DFT results

With LDA, we obtain for Ca<sub>3</sub>GeO (Pm-3m) (at the lattice parameters of Ca<sub>3</sub>PbO) (remark: without LO-TO splitting) a highest Γ-point phonon frequency of 314 cm-1.

With PBEsol, we obtain for PaCl4 (I41/amd) (on the lattice of PaBr4) (remark: without LO-TO splitting) a highest Γ-point phonon frequency of 258 cm-1.

Measurements on AlN (F-43m) find a highest zone-centre phonon of 646 cm⁻¹ (film, infrared spectroscopic ellipsometry). Calculations on w-AlN (uniaxial strain ε = +1% along [1-100]) with PBEsol (remark: without LO-TO splitting) yield a highest Γ-point phonon frequency of 712 cm-1.

With GFN1-xTB (tight binding), we obtain for ordered Si<sub>0.5</sub>Sn<sub>0.5</sub> (Pmma) (-0.75% equibiaxial strain in (001)) (remark: without LO-TO splitting) a highest Γ-point phonon frequency of 467 cm-1.

Measurements on Ge0.25Si0.75 (diamond-type random alloy, Fd-3m) find a highest zone-centre phonon of 502 cm⁻¹ (film, 300 K, Raman scattering). With PBE, we obtain for ordered Ge<sub>0.25</sub>Si<sub>0.75</sub> (P2/m) (uniaxial strain ε = -1% along [100]) (remark: without LO-TO splitting) a highest Γ-point phonon frequency of 491 cm-1.

With MACE-MPA-0 (machine-learned potential), we obtain for In<sub>4</sub>PO<sub>4</sub>I (C2/m) (remark: without LO-TO splitting) a highest Γ-point phonon frequency of 559 cm-1.

Experimentally, unstrained Li2O (antifluorite, Fm-3m) has a highest zone-centre phonon of 520 cm⁻¹ (powder, Raman spectroscopy). With LAK, we obtain for α-Li<sub>2</sub>O ((111) plane strained biaxially by +2%, remaining dimensions unchanged) (remark: doubtful; without LO-TO splitting) a highest Γ-point phonon frequency of 473 cm-1.

With SevenNet-l3i5 (machine-learned potential), we obtain for BaSr<sub>2</sub>Zr<sub>3</sub>O<sub>9</sub> (P-3m1) (remark: without LO-TO splitting) a highest Γ-point phonon frequency of 808 cm-1.

With PET-OMat-S (machine-learned potential), we obtain for TaZrC<sub>2</sub> (R-3m) (remark: without LO-TO splitting) a highest Γ-point phonon frequency of 675 cm-1.

Calculations on 1T-HfSe<sub>2</sub> (P-3m1) with PBE+D3(BJ) (remark: without LO-TO splitting) yield a highest Γ-point phonon frequency of 219 cm-1.

When unstrained BaTiO3 (Amm2) is measured, the highest zone-centre phonon is 532 cm⁻¹ (Raman scattering). With PBE, we obtain for BaTiO<sub>3</sub> (Amm2) (uniaxial strain ε = +2% along [010]) (remark: without LO-TO splitting) a highest Γ-point phonon frequency of 565 cm-1.

Calculations on SrAl<sub>2</sub>TiO<sub>6</sub> (P4/mmm) with rigid-ion Morse (force field) (remark: without LO-TO splitting) yield a highest Γ-point phonon frequency of 857 cm-1.

With PET-OMAD-S (machine-learned potential), we obtain for Ti (P6/mmm) (at 2 GPa) (remark: without LO-TO splitting) a highest Γ-point phonon frequency of 209 cm-1.

With PBEsol, we obtain for zinc-blende GeC (+2% equibiaxial strain in (001)) (remark: without LO-TO splitting) a highest Γ-point phonon frequency of 642 cm-1.

Calculations on Zn<sub>6</sub>S<sub>3</sub>SeTe<sub>2</sub> (Pmm2) with Stillinger-Weber (force field) (remark: without LO-TO splitting) yield a highest Γ-point phonon frequency of 440 cm-1.

With PBEsol, we obtain for Y<sub>2</sub>PtZn (P4/mmm) (remark: without LO-TO splitting) a highest Γ-point phonon frequency of 188 cm-1.

Calculations on BiNbC<sub>2</sub> (P6<sub>3</sub>mc) with PBE+D3(BJ) (remark: without LO-TO splitting) yield a highest Γ-point phonon frequency of 720 cm-1.

With SevenNet-l3i5 (machine-learned potential), we obtain for CoCuGaSb (Pmc2<sub>1</sub>) (remark: without LO-TO splitting) a highest Γ-point phonon frequency of 215 cm-1.

With r²SCAN, we obtain for GaAl<sub>2</sub>As<sub>3</sub> (P3m1) ((0001) plane strained biaxially by +2.4%, remaining dimensions unchanged) (remark: without LO-TO splitting) a highest Γ-point phonon frequency of 364 cm-1.

Experiment gives unstrained GaS (β, P63/mmc) a highest zone-centre phonon of 360.7 cm⁻¹ (298 K, A1g mode, Raman). With PET-OMAD-S+D3(BJ) (machine-learned potential), we obtain for β-GaS (+3% equibiaxial strain in (0001)) (remark: without LO-TO splitting) a highest Γ-point phonon frequency of 347 cm-1.

With MACE-MPA-0 (machine-learned potential), we obtain for Zn<sub>4</sub>ZrBi<sub>2</sub>As<sub>2</sub> (P4/mmm) (remark: without LO-TO splitting) a highest Γ-point phonon frequency of 162 cm-1.

Calculations on Nb<sub>3</sub>VC<sub>2</sub>N<sub>2</sub> (R3m) with PET-OMAD-S (machine-learned potential) (remark: without LO-TO splitting) yield a highest Γ-point phonon frequency of 655 cm-1.

With r²SCAN+rVV10, we obtain for B2 GdAg (remark: without LO-TO splitting) a highest Γ-point phonon frequency of 112 cm-1.

With r²SCAN, we obtain for famatinite-type Ga<sub>0.75</sub>Al<sub>0.25</sub>As (remark: without LO-TO splitting) a highest Γ-point phonon frequency of 362 cm-1.

With PW91, we obtain for Ti2N2O (Cmc21) (remark: without LO-TO splitting) a highest Γ-point phonon frequency of 854 cm-1.

With PET-OMat-S (machine-learned potential), we obtain for Tl<sub>4</sub>C<sub>3</sub> (R-3m) (remark: without LO-TO splitting) a highest Γ-point phonon frequency of 406 cm-1.

Calculations on GeS (R3m) ((0001) plane strained biaxially by -3%, remaining dimensions unchanged) with LDA (remark: without LO-TO splitting) yield a highest Γ-point phonon frequency of 111 cm-1.

With PET-MAD-S 1.6 (machine-learned potential), we obtain for CdSiN2 (R3m) (-0.5% biaxial strain in the (0001) plane) (remark: without LO-TO splitting) a highest Γ-point phonon frequency of 1078 cm-1.

Calculations on ordered In<sub>0.5</sub>Al<sub>0.5</sub>Sb (P-4m2) with LDA (remark: without LO-TO splitting) yield a highest Γ-point phonon frequency of 314 cm-1.

With MACE-MPA-0 (machine-learned potential), we obtain for Y2RhZn (P4/mmm) (remark: without LO-TO splitting) a highest Γ-point phonon frequency of 149 cm-1.

Calculations on ordered HfGe<sub>0.5</sub>Si<sub>1.5</sub> (C2) with PBEsol (remark: without LO-TO splitting) yield a highest Γ-point phonon frequency of 357 cm-1.

With MACE-MPA-0 (machine-learned potential), we obtain for MgZnO2 (P3m1) (remark: without LO-TO splitting) a highest Γ-point phonon frequency of 507 cm-1.